First-principles data

Compound  Symmetry  System  measured  Method  Calculated E_g (direct) [eV]
cubic lithium sulfide  -  (110) slab, 4.0-Å-thick slab  -  HSE06  4.395
ZnNaP  #129  -  -  HSEsol  1.743
lead selenide  #63  2D sheet, 4L  bulk PbSe (rocksalt, Fm-3m): smallest direct gap 0.29 eV (300 K)  LDA  0.829
anatase-type tin dioxide  #141  (100) slab, 6.0-Å-thick slab  bulk SnO2 (P42/mnm): band gap 3.6 eV (bulk)  LDA  1.372
beta-Ge3N4  P63/m  -  -  HSE06+D3(BJ)  3.228
Si3Ge2Sn  P3m1  -  -  HSE06  0.716
Ge₄Si  #12  (100) slab, d_slab = 11.4 Å, hydrogen termination  Si0.2Ge0.8 (hexagonal (lonsdaleite, 2H) random alloy, P63/mmc): band gap 0.57 eV (nanostructure, 4 K, photoluminescence)  HSE06@PBE  1.758
BiSbSeTe₂  #160  2D sheet, number of layers: 1  -  PBE+D3  1.114